Sr₂ScNbO₆ (C2/m); BEEF-vdW; conduction-band effective mass: 0.78 m_e
TiRuAl₂ (F4̄3m), +1.2% isotropic strain within the (001) plane; MS2; theoretical band gap: 0.5 eV
NbSnS₄ (P2/m); rVV10; density of states within about 0.4 eV of the Fermi energy: 0.368 states/eV per atom; Γ-point frequency of the computational cell's topmost phonon branch: 320.2 1/cm
HfPd2Cu (I4/mmm); GGA-PBEsol; lowest ω_opt(Γ) (< 0 if imaginary): 139.3 1/cm; basal-plane ρe-ph at 300 K: 10.79 μΩ·cm; ρph(300 K) along c: 8.516 μΩ·cm; electron-phonon coupling constant λ: 0.173; mean free path le of conduction electrons at 300 K: 14.36 nm
RuIr₂Cu (P4/mmm); OFR2; theoretical band gap: 0.0 eV
SrCeHg₂ (P4/mmm); GGA-PBEsol; theoretical band gap: 0.0 eV
ZrSi₅C₆ (R3); MS1; ΔHf: -0.1 eV/atom
Fe₆Ga₃AlV₂ (Immm); r²SCAN (remark: doubtful); Poisson's ratio (Voigt–Reuss–Hill average): 0.235; longitudinal sound velocity vl (polycrystalline): 5.122 km/s; polycrystalline transverse sound velocity: 3.015 km/s; elastic-constant Debye temperature TD: 433.2 K
PbS (P21/m); PET-OMAD-S (machine-learned potential) (remark: without LO-TO splitting); ω_max(Γ): 240 1/cm; vs expt.: PbS (Fm-3m): highest zone-centre phonon 65 cm⁻¹ (at 300 K)
VGe₂ (I4/mmm); DFT-LDA; ΔHf: -0.2 eV/atom
ZrTi₂Ru₃ (P4/mmm); r²SCAN; lattice parameter a: 3.130 Å; c: 9.418 Å; calculated density: 8.822 g/cm3; mean nearest-neighbor separation: 2.694 Å
LaAg₃In₂ (Cmmm); HSE; density of states within about 0.2 eV of the Fermi energy: 0.393 states/eV per atom